Computed values

Formula	Space group	expt.	Functional	Elastic shear modulus [GPa]	Modulus of elasticity in tension [GPa]
M'-YTaO4	P2/c	YTaO4 (P2/c): Young's modulus = 182 GPa (film, nanoindentation)	r2SCAN	76	197
BrF3O4Sb4	P-1	-	r2SCAN+rVV10	14	35
Cu3O3Y	Im-3	-	r2SCAN+U	38	101
InPS	P213	-	r2SCAN	28	75
Ca3Zr4TaN8	R-3m	-	r2SCAN	155	373
B12Na	Fm-3m	-	r2SCAN	79	209
BeZn2GeP2Se2	P-4m2	-	r2SCAN	47	117
Cd4S3Se	Pmn21	-	r2SCAN+rVV10	15	42
cubic titanium(IV) carbide	-	shear modulus = 186 GPa (single crystal, 298 K, carbon-deficient, C/Ti 0.91), Young's modulus = 451 GPa (NaCl type, 298 K)	r2SCAN	193	466
LiHf3N4	Pm-3m	-	r2SCAN	194	464
Ag7TlSe	P4/nmm	-	r2SCAN+rVV10	15	42
Gd4MoO24Sc4W3	P1	-	r2SCAN	80	207
lutetium oxysulphate	C2/c	-	r2SCAN	54	144
BaSr3Mn4O12	Im-3m	-	r2SCAN+U	124	304
ferric antimonate	Pbcn	-	r2SCAN+U	89	230
SrCaNi2H6	P4/mmm	-	r2SCAN	55	138
Ga2InPt3	P6/mmm	-	PBEsol	66	173
EuPd3Se4	Pm-3n	-	r2SCAN	27	73
KRb2Te3	Pbam	-	r2SCAN+rVV10	10	26
BaCa8Pd	P-31m	-	r2SCAN	9	24
FePtSb6	Pn-3	-	r2SCAN	65	158
D023 hafnium trialuminide	I4/mmm	-	r2SCAN	91	216
KZr11N12	P-3m1	-	r2SCAN	124	311
BeCu2Se4Si	Pc	-	r2SCAN	38	98